Compound	Space group	System	Functional	Result	experiment
Ru2GaBi	P2_1, #4	-	r²SCAN	lattice parameter a 5.103 Å; cell length b 5.151 Å; lattice parameter c 5.109 Å; mass density 11.89 g/cc; average nearest-neighbor distance ⟨dNN⟩ 2.575 Å; β angle of the conventional unit cell 91.29 °	-
BaPbTi2O6	I4mm, #107	-	GGA-PBEsol	lattice parameter a 5.555 Å; lattice parameter c 8.224 Å; mass density 7.017 g/cc; average nearest-neighbor distance ⟨dNN⟩ 2.042 Å	-
TaNb3C2N2	Cm, #8	+1% strain applied along the [010] axis	LDA	lattice parameter a 10.71 Å; cell length b 3.643 Å; lattice parameter c 6.257 Å; mass density 8.566 g/cc; average nearest-neighbor distance ⟨dNN⟩ 2.080 Å; shortest bond length from C to its first coordination sphere 2.099 Å	-
MoNbSe4	P-6m2, #187	-	PBE+D3(BJ)	lattice parameter a 3.347 Å; lattice parameter c 12.58 Å; mass density 6.870 g/cc; average nearest-neighbor distance ⟨dNN⟩ 2.558 Å; shortest bond length from Se to its first coordination sphere 2.539 Å; d_max from Se to its first coordination shell 2.578 Å	-
TiS2	-	2D sheet	GGA-PBE	lattice parameter a 3.410 Å; average nearest-neighbor distance ⟨dNN⟩ 2.429 Å; thickness d from the bottommost to the topmost atom 2.844 Å	-
tetragonal CsAuI3	I4/mmm, #139	-	GGA-PBE	lattice parameter a 8.465 Å; lattice parameter c 12.51 Å; mass density 5.263 g/cc; average nearest-neighbor distance ⟨dNN⟩ 2.988 Å; shortest bond length from I to its first coordination sphere 2.618 Å; d_max from I to its first coordination shell 2.699 Å	a = 8.285, c = 12.085 Å (tetragonal distorted perovskite, single crystal, 298 K, single-crystal X-ray diffraction)
Sr2TiSnO6	I4/m, #87	-	GGA-PBEsol	lattice parameter a 5.585 Å; lattice parameter c 8.030 Å; mass density 5.806 g/cc; average nearest-neighbor distance ⟨dNN⟩ 2.092 Å; shortest bond length from O to its first coordination sphere 1.953 Å; d_max from O to its first coordination shell 2.057 Å	-
Hf2Pt2SSe7	P3m1, #156	-0.75% biaxial strain parallel to (0001)	PBE+D3(BJ)	lattice parameter a 3.676 Å; lattice parameter c 22.53 Å; mass density 8.386 g/cc; average nearest-neighbor distance ⟨dNN⟩ 2.564 Å; shortest bond length from Se to its first coordination sphere 2.504 Å; d_max from Se to its first coordination shell 2.674 Å	-